Simulation summary

Q: What does DFT (PBE) give for a sheet of FeI2 (+1% biaxial strain in its plane) (remark: not the ground state)?
A: The work function φ is 4.94 eV.

Task: estimate the PET-OMAD-S (machine-learned potential) result for Cu (external pressure of 12 GPa).
Answer: volume 10.6 Å³ per atom
As measured, Cu (Fm-3m) at ambient pressure has a volume of 11.81 Å³/atom (diffraction).

Q: What does PET-OMat-S+D3(BJ) (machine-learned potential) give for Sn5Ge6Si3 (R3m)?
A: The min. optical phonon freq. at Γ (imag. as negative) is 28.12 cm⁻¹.

Q: What does rev-vdW-DF2 give for Pd3AlPb2Br2 (Imm2, no. 44)?
A: The density of electronic states g(E) within roughly 0.2 eV on either side of the Fermi level is 0.351 states/eV per atom.

Q: What does revTPSS give for cubic PbTiO3 (Pm-3m)?
A: The volume is 12.3 Å³ per atom.
In experiments on PbTiO3 (P4mm), the volume is 12.63 Å³/atom (diffraction).

Task: estimate the SevenNet-l3i5 (machine-learned potential) result for Sn3Sb4 (I-43d, no. 220) (external pressure of 3 GPa).
Answer: volume 27.1 Å³ per atom

Task: estimate the rev-vdW-DF2 result for GeBi4Te7 (P-3m1, no. 164) (external pressure of 2 GPa).
Answer: electron effective mass 0.10 mₑ
Experiment gives GeBi4Te7 (P-3m1) an electron mass of 0.27 m_e (298 K, conductivity mass, strongly degenerate n-type, plasma-edge reflectivity).

Task: estimate the vdW-DF-cx result for antiperovskite Sr3PbO.
Answer: volume 27.0 Å³ per atom
In the lab, it shows a volume of 27.32 Å³/atom (diffraction).

Task: estimate the DFT (LDA) result for Ca2NF (P-3m1, no. 164).
Answer: electron effective mass 0.37 mₑ

Task: estimate the DFT (LDA) result for ZnCuSi2 (Pmn21, no. 31).
Answer: calculated electronic band gap 0.00 eV

Task: estimate the HSE06@PBE result for NaLiTa2O6 (R32).
Answer: calculated electronic band gap 4.88 eV

Q: What does SevenNet-l3i5 (machine-learned potential) give for NaBiTi2O6 (P4/mmm) (remark: without LO-TO splitting)?
A: The top zone-centre optical mode is 769 cm⁻¹.

Q: What does DFT (r2SCAN) give for Sc2GaN3 (P-3m1)?
A: The hole effective mass (harmonic mean over directions) is 0.727 mₑ.

Task: estimate the RPBE result for RhCo3 (Cmmm).
Answer: density of electronic states g(E) within roughly 0.2 eV on either side of the Fermi level 1.290 states/eV per atom, avg. Fermi velocity v_F 2.794 10⁵ m/s, spin polarization near E_F -61.99 % and maximum spin magnetic moment on a single atom 1.852 Bohr magnetons

Task: estimate the DFT (PBEsol) result for Sn7Si5 (C2, no. 5).
Answer: isotropic shear modulus μ (Hill approximation) 34.33 GPa, isotropic Young's modulus in the Voigt–Reuss–Hill (VRH) scheme 85.74 GPa, ν_H 0.249, Vickers hardness H_V from an empirical formula 5.183 GPa and longitudinal sound velocity v_l (polycrystalline) 4.625 km/s

Q: What does r2SCAN+D3(BJ) give for Hg3SO6 (P3121, no. 152) (under biaxial strain of +1.2% in the (0001) plane)?
A: The lattice parameter a is 7.183 Å, the lattice parameter c is 9.860 Å, the theoretical density is 8.253 g/cm^3, the mean NN distance is 1.799 Å, the d_min(O–first shell) is 1.474 Å and the longest O–neighbour distance in the first coordination sphere is 2.154 Å.
In experiments on unstrained Hg3SO6 (schuetteite, P3121), the density is 8.18 g/cm³. In experiments on unstrained Hg3SO6 (P3121), a = 7.049, c = 10.017 Å (X-ray diffraction).

Q: What does DFT (r2SCAN) give for Mn2FePtPd4 (Pmm2, no. 25) (remark: not the ground state)?
A: The density of electronic states g(E) within roughly 0.2 eV on either side of the Fermi level is 0.502 states/eV per atom, the spin polarization near E_F is -44.89 % and the maximum spin magnetic moment on a single atom is 4.179 Bohr magnetons.

Task: estimate the PET-MAD-S 1.6+D3(BJ) (machine-learned potential) result for HfZrS2Se2 (Cm, no. 8) (uniaxial strain ∥ [001]: +2.25%, transverse dimensions constant).
Answer: E(ε) − E(0) 4.547 meV/atom and uniaxial stress (tension positive) 2.699 GPa

Task: estimate the AM05 result for Na2Ba3Sr3 (R3m, no. 160).
Answer: density of electronic states g(E) within roughly 0.2 eV on either side of the Fermi level 1.186 states/eV per atom

Q: What does DFT (PBE) give for corundum-type In2O3 (R-3c, no. 167)?
A: The volume is 13.2 Å³ per atom.
In the lab, it shows a volume of 12.61 Å³/atom (diffraction).

Q: What does PET-OMAD-S (machine-learned potential) give for Pb2SSe (R-3m, no. 166) (under biaxial strain of +3% in the (11-20) plane)?
A: The E(ε) − E(0) is 12.25 meV/atom and the ⟨σ_∥⟩ (tension positive) is 2.317 GPa.

Q: What does DFT (PBEsol) give for Heusler TiRu2Al (Fm-3m, no. 225)?
A: The volume is 13.7 Å³ per atom.

Task: estimate the DFT (r2SCAN) result for Rb2ZnSeSO6 (R-3m, no. 166).
Answer: volume 15.3 Å³ per atom

Q: What does PBE0 give for BSb (P63mc)?
A: The calculated electronic band gap is 2.03 eV.